{"formula": "In₄YSb₃N₈", "sg": "P3m1", "xc": "PBEsol", "density [g/cm³]": 6.345, "mean distance to the nearest neighbour [Å]": 2.177, "lattice constant a [Å]": 3.660, "lattice constant c [Å]": 23.13, "mean distance from the Sb site to its 4 nearest neighbours [Å]": 2.251}
{"formula": "layered LiRhO₂", "sg": "R3̄m", "xc": "r²SCAN", "theoretical smallest direct gap [eV]": 1.880}
{"formula": "TiTa₈AlC₆", "sg": "P6̄m2", "xc": "PET-OMat-S (machine-learned potential)", "formation energy [eV per atom]": -0.58}
{"formula": "Pb2HfZrO6", "sg": "I4mm", "case": "-1% biaxial strain in the (110) plane", "xc": "r²SCAN", "remark": "doubtful", "hole mass (harmonic mean over directions) [m_e]": 0.573}
{"formula": "rock-salt lead telluride", "case": "biaxially strained by -1.5% in the (110) plane", "xc": "rev-vdW-DF2", "volume [Å³ per atom]": 35.3, "measured": "unstrained PbTe (Fm-3m): volume 33.36 Å³/atom (120 K, diffraction)"}
{"formula": "ordered LiTa₀.₅Nb₀.₅O₃", "sg": "C2/c", "xc": "HSEsol", "theoretical band gap [eV]": 5.26}
{"formula": "tin diselenide", "case": "sheet, cell parameters taken from ZrSe₂", "xc": "PBEsol", "remark": "without LO-TO splitting", "highest zone-center phonon frequency [cm⁻¹]": 267}
{"formula": "Ti₃VO₈", "sg": "Immm", "xc": "WC", "remark": "doubtful", "density of states within about 0.4 eV of the Fermi level [states/eV per atom]": 0.282, "spin polarisation near the Fermi level [%]": 88.42}